Computed values

According to r2SCAN meta-GGA, InGaAl4Sb6 [P3m1, No. 156] (remark: doubtful) has a c-axis lattice thermal conductivity at 300 K of 10.83 W/mK.
At the DFT (PBEsol) level, HgZn7S6Te2 [P3m1, No. 156] (remark: doubtful) shows a c-axis lattice thermal conductivity at 300 K of 2.096 W/mK.
According to rev-vdW-DF2, 2H-MoTe2 [P63/mmc] (remark: doubtful: two programs disagree under rev-vdW-DF2) has a c-axis lattice thermal conductivity at 300 K of 2.562 W/mK. Experiment gives MoTe2 (P63/mmc) a thermal conductivity of 2.5 W/(m K) (single crystal, along c, 300 K, TDTR).
According to r2SCAN meta-GGA, ordered Mg0.5Zn0.5S [R3m, No. 160] (remark: doubtful) has a c-axis lattice thermal conductivity at 300 K of 13.92 W/mK.